| crystal | space group | observed | functional | remark | result |
|---|---|---|---|---|---|
| tetragonal Mg3Sc4Ru | P4/mmm | - | SevenNet-0 (machine-learned potential) | doubtful: it relaxed to a cell whose proportions differ from the given one's by over 8% | second-order elastic constant C44 25.91 GPa; Poisson's ratio (Hill) 0.378; longitudinal sound velocity vl (polycrystalline) 5.071 km s⁻¹; transverse elastic wave velocity in the polycrystal 2.245 km s⁻¹; Debye temperature (elastic) 270.9 K |
| Sr2LuBiO6 | Fm-3m | - | DFT-LDA | - | electron effective mass 0.29 m₀ |
| trigonal Ca3Cu2Zn2P4 | P-3m1 | volume = 18.71 Å³/atom (diffraction) | PET-OMat-S (machine-learned potential) | - | volume per atom 18.9 A^3/atom |
| Zr3Ag2PdAl3 | P-62m | - | r²SCAN | - | volume per atom 18.3 A^3/atom |